{"compound": "MnLi₂TeO₆", "space_group": "C2, No. 5", "method": "OFR2", "net moment [μB/atom]": 0.3}
{"compound": "Li2TaO3", "space_group": "C2/m", "system": "(010) surface, 13.2 Å film", "method": "PBEsol", "surface energy [J/m2]": 1.9}
{"compound": "Mg2FeRh4Ge", "space_group": "P4/mmm", "system": "neutral Fe-on-Mg antisite (site 2 of 2), 32-atom cell", "method": "r2SCAN+rVV10", "density of states within about 0.4 eV of the Fermi level [states/eV per atom]": 0.253, "spin polarisation near the Fermi level [%]": -16.50, "net spin moment of the cell [μB]": 23.25, "largest spin moment on one atom [μB]": 3.542}
{"compound": "ZrPdSn", "space_group": "P63/mmc", "system": "neutral Pd-on-Sn antisite, 36-atom cell", "method": "PBEsol", "density of states within about 0.4 eV of the Fermi level [states/eV per atom]": 0.549}
{"compound": "Cu₃Sn intermetallic", "space_group": "P6₃/mmc, No. 194", "system": "(112̄0)-oriented surface, 13.7 Å thick film", "method": "r²SCAN", "mean distance to the nearest neighbour [Å]": 2.537, "distance between the film's outermost nuclei [Å]": 12.85, "shortest distance between two atoms [Å]": 2.427}
{"compound": "TiAuAl intermetallic", "space_group": "P6₃/mmc, No. 194", "method": "PBEsol", "density of states within about 0.2 eV of the Fermi level [states/eV per atom]": 0.907}
{"compound": "indium hafnium oxide (In₂HfO₅)", "system": "film with its surfaces parallel to the (001) planes, thickness ≈ 11 Å, indices referred to the ordered cell, V substituted for the outermost In", "method": "HSE06", "largest spin moment on one atom [μB]": 1.833}
{"compound": "sinoite (Si₂N₂O)", "measured": "volume 11.82 Å³/atom (diffraction)", "method": "r²SCAN", "volume [Å³/atom]": 12}
{"compound": "zirconium titanium nitride (Zr₃Ti₅N₈)", "space_group": "R3̄m, No. 166", "system": "O incorporated on the N sublattice (ON) (site 1 of 4), dopant: O, 4.17%", "method": "HSE06", "density of states within about 0.4 eV of the Fermi level [states/eV per atom]": 0.307}
{"compound": "strontium tantalum oxide (SrTa₄O₁₁)", "space_group": "P6₃22, No. 182", "system": "P incorporated on the O sublattice (PO) (site 2 of 3), on 1 of 22 sublattice sites", "method": "PBEsol", "substitution energy [eV]": 6.7}
{"compound": "BaSbGaS₄", "space_group": "P2₁/m, No. 11", "method": "HSE06", "computed widest gap near the Fermi level [eV]": 2.886, "computed gap between filled and empty levels [eV]": 2.886}
{"compound": "palladium platinum germanide (PdPt₃Ge₂)", "space_group": "Pmc2₁, No. 26", "system": "(110)-oriented surface, 9.9 Å thick film", "method": "HSE06", "computed band gap [eV]": 0.0}